Computed values

La2Ni4AuSi3 (P-4m2) | r2SCAN | unscreened free-electron (Drude) plasma energy 4.09 eV | smallest eigenvalue of the unscreened plasma frequency tensor 2.67 eV | lowest plasmon energy 14.43 eV | localised surface plasmon Q factor (−ε_1/ε_2) for 633 nm light 0.14 | opaque-surface solar absorptance α_sol 42 % | fraction of daylight transmitted by a 10-nm-thick film 29 %
CaV2O4 (R3m) | r2SCAN+U | average volume per atom 12.1 Å³ per atom [observed: CaV2O4 (Pnma): volume 10.54 Å³/atom (diffraction)]